{"compound": "MgTe", "space_group": "No. 194", "system": "under 2 GPa", "method": "revPBE", "computed min. direct gap [eV]": 0.783, "experiment": "MgTe (F-43m) at ambient pressure: band gap 3.6 eV"}
{"compound": "TiSiC2", "space_group": "P3m1", "system": "-2% biaxial strain in the (0001) plane", "method": "PBE0", "computed min. direct gap [eV]": 2.191}